{"formula": "cubic SrGeO3", "xc": "r2SCAN meta-GGA", "theoretical VBM–CBM gap [eV]": 0.95, "observed": "band gap 2.7 eV (cubic perovskite)"}
{"formula": "La2Mn3P4", "sg": "Ibam", "xc": "r2SCAN meta-GGA", "theoretical VBM–CBM gap [eV]": 0.00}
{"formula": "KInTe", "sg": "No. 194", "xc": "HSE06 hybrid DFT", "theoretical VBM–CBM gap [eV]": 1.02}
{"formula": "Mn2ZnPo4", "sg": "Fd-3m", "xc": "r2SCAN meta-GGA", "theoretical VBM–CBM gap [eV]": 0.00}
{"formula": "ZrNb2N", "sg": "P4/nmm", "xc": "r2SCAN meta-GGA", "theoretical VBM–CBM gap [eV]": 0.00}
{"formula": "K2CrVCl6", "sg": "I4/m", "xc": "r²SCAN+U", "theoretical VBM–CBM gap [eV]": 1.51}
{"formula": "SiO2", "sg": "No. 141", "case": "start: r²SCAN", "xc": "GW (G0W0@r²SCAN)", "theoretical VBM–CBM gap [eV]": 9.94, "observed": "SiO2 (phase not stated): band gap 9.0 eV (300 K)"}
{"formula": "K2Zn6O7", "sg": "No. 136", "xc": "DD-r²SCANH with spin-orbit coupling", "theoretical VBM–CBM gap [eV]": 3.67}
{"formula": "NaGdSiSe4", "sg": "No. 62", "xc": "r2SCAN meta-GGA", "theoretical VBM–CBM gap [eV]": 2.08}
{"formula": "CsP2O4N", "sg": "No. 8", "xc": "r2SCAN meta-GGA", "theoretical VBM–CBM gap [eV]": 5.76}
{"formula": "Mg3Au", "sg": "P63/mmc", "xc": "DFT (PBE)", "theoretical VBM–CBM gap [eV]": 0.00}
{"formula": "Cs2TlInF6", "sg": "No. 225", "xc": "HSE06 hybrid DFT", "theoretical VBM–CBM gap [eV]": 5.49}